DFT results

According to PET-OMat-S (machine-learned potential), Li2Sb2O3Te3 in R3, rhombohedral (under uniaxial strain of -2% in the [0001] direction) has a mean atomic volume of 21 Å^3/atom.
According to DFT (PBE), ordered Mg0.5Hg0.5Se in P-4m2, tetragonal has a bulk modulus of 44 GPa.
According to DFT (PBEsol), PtHgIn in P3m1, trigonal ((0001) biaxial strain, ε = -3.6%) has a mean atomic volume of 21 Å^3/atom.
According to Stillinger-Weber (force field), ordered Cd0.5Zn0.5S in P63mc, hexagonal ((10-10) biaxial strain, ε = +2%) has a mean atomic volume of 23 Å^3/atom.
At the DFT (PBEsol) level, Pd3Si2 in P-6m2, hexagonal (remark: doubtful: the cell is unstable against strain in DFT) shows an elastic constant C11 of 208.4 GPa, an elastic constant C12 of 187.7 GPa, an elastic constant C13 of 151.4 GPa, an elastic constant C33 of 191.7 GPa and an elastic constant C44 of -83.40 GPa.
At the DFT (PBEsol) level, rock salt CsF in Fm-3m, cubic (external pressure of 3 GPa) shows a mean atomic volume of 24 Å^3/atom. Experiment gives CsF (Fm-3m) at ambient pressure a volume of 27.11 Å³/atom (diffraction).
At the DFT-LDA level, VReS2Te2 in P-6m2, hexagonal ((0001) biaxial strain, ε = +1%) shows a near-Fermi-level density of states (DOS, window half-width ≈ 0.2 eV) of 0.589 states/eV per atom.
According to vdW-DF-cx, AgBiO2 in R-3m, rhombohedral has a mean atomic volume of 15 Å^3/atom.
At the r2SCAN+D3(BJ) level, TaWS4 in P-6m2, hexagonal ((0001) biaxial strain, ε = +1.5%) shows a lattice strain perpendicular to the (0001) planes of -0.419 %.
At the PET-MAD-S 1.6 (machine-learned potential) level, Mg2CdHg2Te5 in I-4m2, tetragonal ((110) biaxial strain, ε = -3%) shows a mean atomic volume of 34 Å^3/atom.
According to DFT (PBE), a 2D sheet of TaSnTe4 (remark: without LO-TO splitting) has an ω_max(Γ) of 169 cm⁻¹.
According to r2SCAN meta-GGA, ZrPb4Ge5 in I-4, tetragonal has a mh* (harmonic average over directions) of 0.545 m0.